Calculated properties

When orthorhombic In5P3As2 [Imm2] is calculated with PET-OMat-S (machine-learned potential), the bulk modulus is 53 GPa. When AlGaB2N2As2 [Pmm2] is calculated with MACE-MPA-0+D3(BJ) (machine-learned potential) (remark: doubtful: it relaxed to a cell whose proportions differ from the given one's by over 8%), the atomic volume is 14 Å3/atom. We ran PBE on orthorhombic W2GeSi3 [Amm2] (remark: doubtful: it includes the strain energy of another functional's geometry) and found that its E_form is -0.2 eV per atom. We ran PBE on the rhombohedral B2NP (11-20) surface [R3m] (thickness t = 5.8 Å) (remark: doubtful: it includes the strain energy of another functional's geometry) and found that its surface energy is 0.0 J/m². We ran rev-vdW-DF2 on MnP-type palladium monosilicide [Pnma] and found that its average DOS within approximately ±0.2 eV of the Fermi level is 0.286 states/eV per atom. We ran PBEsol on nitrogen-site carbon (C_{N}) in trigonal TiMoN2 (titanium molybdenum nitride) [P-3m1] (1 out of 18) and found that its average DOS within approximately ±0.4 eV of the Fermi level is 0.386 states/eV per atom. We ran PBE+D3(BJ) on a 2D sheet of 3R-MoSSe [R3m] (2 monolayers) (remark: doubtful) and found that its conduction-band effective mass is 0.55 m_e. We ran r²SCAN on the β-tin nitride (0001) surface (thickness t = 8.6 Å) and found that its theoretical E_gap is 0.3 eV. As measured, bulk Sn3N4 (Fd-3m) has a band gap of 1.6 eV (powder, soft X-ray absorption and emission spectroscopy). We ran PET-OMat-S+D3(BJ) (machine-learned potential) on In4Ga2TeSe5 [Cm] and found that its atomic volume is 29 Å3/atom. When the B1 cesium chloride (001) surface (thickness t = 6.9 Å) is calculated with PBE+D3 (remark: doubtful), the theoretical E_gap is 5.2 eV. In the lab, bulk CsCl (Pm-3m) shows a band gap of 8.3 eV. We ran PBEsol on Li8Ag4BiSb3 [P-43m] and found that its E_form is -0.4 eV per atom. We ran LDA on the zincblende gallium antimonide (110) surface [F-43m] (thickness t = 4.3 Å) and found that its surface energy is 0.5 J/m².